Task: estimate the r2SCAN result for PdPt2Ni4 (C2/m).
Answer: net moment 0.62 μB/atom

Q: What does r2SCAN give for VPt (Pm-3m)?
A: The net moment is 1.39 μB/atom.

Task: estimate the r2SCAN+rVV10 result for VMnFeMg (F-43m) (remark: doubtful).
Answer: net moment 0.98 μB/atom

Q: What does PBEsol+U give for GdCo2Ge2 (I4/mmm)?
A: The net moment is 0.00 μB/atom.

Q: What does r2SCAN give for KTmO2 (R-3m)?
A: The net moment is 0.50 μB/atom.

Q: What does r2SCAN give for B20 CrGe (P2_13) (pressurized to 9 GPa)?
A: The net moment is 0.88 μB/atom.

Q: What does HSE06 give for Gd2Pd6In (P-3m1) (-0.75% strain applied along the [0001] axis)?
A: The net moment is 1.60 μB/atom.

Q: What does r2SCAN give for Mn5Ni6Al (Immm)?
A: The net moment is 2.01 μB/atom.

Q: What does HLE17 give for CrAsSe (Pca2_1) (↑↓↑↓ spin order)?
A: The net moment is 0.00 μB/atom.

In the lab, UPS (P4/nmm) shows a saturation moment per atom of 0.3467 μB (5 K, spontaneous moment from easy-axis magnetisation).
Q: What does r2SCAN give for UPS (P4/nmm)?
A: The net moment is 0.83 μB/atom.

Q: What does r2SCAN give for MnFe3Co3Ni (Pmm2) (on the lattice of MnFe3Pt3Ni)?
A: The net moment is 2.35 μB/atom.

Task: estimate the N12 result for MgAg2MnO4 (P2/m) (under biaxial strain of -2.25% in the (001) plane, other dimensions fixed).
Answer: net moment 0.38 μB/atom